Computed values

Crystal & Symmetry & Case & Theory & Remark & Result & observed \\
\hline
Au1 O2 Sc1 & P6₃/mmc, hexagonal & - & HSE06 & - & calculated min. direct gap 3.025 eV & - \\
O3 Pb1 Sr1 & C2/m, monoclinic & - & HSE06 & - & calculated band gap 2.06 eV & O3 Pb1 Sr1 (Pnma): band gap 1.76 eV (optical) \\
Ni1 Pt2 Ta1 & I4/mmm, tetragonal & - & SevenNet-l3i5 (machine-learned potential) & - & polycrystalline shear modulus in the Voigt-Reuss-Hill approximation 52.52 GPa; isotropic Young's modulus in the Voigt–Reuss–Hill (VRH) scheme 145.9 GPa; single-crystal elastic constant C11 259.1 GPa; single-crystal elastic constant C12 204.4 GPa; single-crystal elastic constant C13 189.3 GPa; single-crystal elastic constant C33 287.3 GPa & - \\
K1 Sb1 Te2 & R3m, rhombohedral & - & HSE03 & - & volume per atom 35.9 Å³/atom & - \\
C3 Nb1 Ta2 & P4/nmm, tetragonal & - & PET-OMat-S (machine-learned potential) & - & wavenumber of the lowest-lying optical phonon at the Brillouin zone centre (negative if imaginary) 75.89 cm-1 & - \\
Cd5 O1 S4 & I4̄m2, tetragonal & - & LDA & - & single-crystal elastic constant C13 70.20 GPa; single-crystal elastic constant C33 77.38 GPa; single-crystal elastic constant C44 22.76 GPa; Poisson's ratio (Voigt–Reuss–Hill average) 0.397; polycrystalline P-wave velocity 4.314 km/s; polycrystalline shear wave velocity 1.780 km/s & - \\
PdIn & P63/mmc & on the lattice of AuIn & r2SCAN & - & wavenumber of the lowest-lying optical phonon at the Brillouin zone centre (negative if imaginary) 91.14 cm-1 & - \\
AgCd2GaTe4 & I-42m & -0.5% biaxial strain in the (001) plane & PBEsol & - & wavenumber of the lowest-lying optical phonon at the Brillouin zone centre (negative if imaginary) 32.16 cm-1 & - \\
Cu3 Sn4 & C2/m, monoclinic & +2.25% shear, axes [100] and [010] & PET-OMat-S (machine-learned potential) & without LO-TO splitting & maximum zone-center phonon frequency (no LO-TO splitting) 172 cm-1 & - \\
Lu2 N1 & P3̄m1, trigonal & - & r2SCAN & - & basal-plane ρλ 13.45 10⁻¹⁶ Ω m²; ρλ product along [001] 14.85 10⁻¹⁶ Ω m² & - \\
Ba2 Bi1 O6 Ta1 & C2/m, monoclinic & - & WC & - & volume per atom 15.7 Å³/atom & - \\
Cd1 Cs2 Mg1 Se6 Y2 & Amm2, orthorhombic & at the lattice parameters of Cs₂Y₂MgZnSe₆ & LDA & - & calculated band gap 2.25 eV & - \\
Ag1 Au1 Pt1 Ti1 & I4̄m2, tetragonal & - & WC & - & calculated band gap 0.00 eV & - \\
In1 La1 O3 & P6₃/mmc, hexagonal & -2% uniaxial deformation along [112̄0] & r2SCAN & - & cell length c 12.42 Å; ρ_calc 6.422 g/cc; average nearest-neighbor distance 2.170 Å; minimum first-shell distance around La 2.421 Å; longest La–X distance (X = first-shell neighbor) 2.439 Å; average lateral strain 0.702 % & - \\
SrCaI4 & P2/m & +1% biaxial strain in the (100) plane & r2SCAN+D3(BJ) & - & wavenumber of the lowest-lying optical phonon at the Brillouin zone centre (negative if imaginary) 36.46 cm-1 & - \\
Cd1 Mg3 Se4 & R3̄m, rhombohedral & - & PBEsol & without LO-TO splitting & maximum zone-center phonon frequency (no LO-TO splitting) 317 cm-1 & - \\
As1 Nb4 P3 & C2, monoclinic & biaxially strained by -1.5% in the (001) plane & PBEsol & - & wavenumber of the lowest-lying optical phonon at the Brillouin zone centre (negative if imaginary) 146.8 cm-1 & - \\
Mg2SCl2 & P-3m1 & - & rev-vdW-DF2 & without LO-TO splitting & maximum zone-center phonon frequency (no LO-TO splitting) 380 cm-1 & - \\
Li2BeSi & F-43m & - & LDA & - & ΔEf -0.22 eV/atom & - \\
Zn7Rh2 & P-31m & - & r2SCAN & - & density of states within about 0.2 eV of the Fermi energy 0.568 states/eV per atom & - \\
Au1 Ca3 N1 & Pm3̄m, cubic & +1.2% uniaxial deformation along [001] & optB88-vdW & - & calculated band gap 0.00 eV & - \\
Ag1 La1 Pt4 & P6̄m2, hexagonal & - & PET-MAD-S 1.6 (machine-learned potential) & - & bulk modulus B0 159 GPa & - \\
Mn & R3̄m, rhombohedral & biaxially strained by -1% in the (0001) plane & MEAM (force field) & without LO-TO splitting & maximum zone-center phonon frequency (no LO-TO splitting) 212 cm-1 & - \\
GaAl2N3 & Immm & - & r2SCAN & - & longest Ga–X distance (X = first-shell neighbor) 2.088 Å & - \\
Mg1 Mo1 Rh2 & P4/mmm, tetragonal & - & PET-OMat-S (machine-learned potential) & - & ΔEf -0.33 eV/atom & - \\
Al3 B1 P3 Sb1 & Amm2, orthorhombic & - & PET-OMat-S (machine-learned potential) & - & wavenumber of the lowest-lying optical phonon at the Brillouin zone centre (negative if imaginary) 85.04 cm-1 & - \\
Cd1 Cs1 Li1 Se2 & I4̄m2, tetragonal & - & PBEsol+D3(BJ) & - & calculated band gap 1.82 eV & - \\
Co3 V2 & I4/mmm, tetragonal & under 8 GPa & r2SCAN & - & volume per atom 11.1 Å³/atom & - \\
Ni3 W1 & Pm3̄m, cubic & - & EAM (force field) & without LO-TO splitting & maximum zone-center phonon frequency (no LO-TO splitting) 308 cm-1 & - \\
Be2HgSSe2 & Cmc21 & - & M05 & - & calculated band gap 3.97 eV & - \\
Sr2InO3H & I4mm & - & r2SCAN+D3(BJ) & - & ⟨ε∞⟩ 3.770; directionally averaged long-wavelength refractive index 1.942; double refraction (ne − no) 0.015 & - \\
Ni2 Pd1 Pt1 V2 & Pmm2, orthorhombic & biaxially strained by -1% in the (100) plane & CHGNet 0.3.0 (machine-learned potential) & - & volume per atom 13.0 Å³/atom & - \\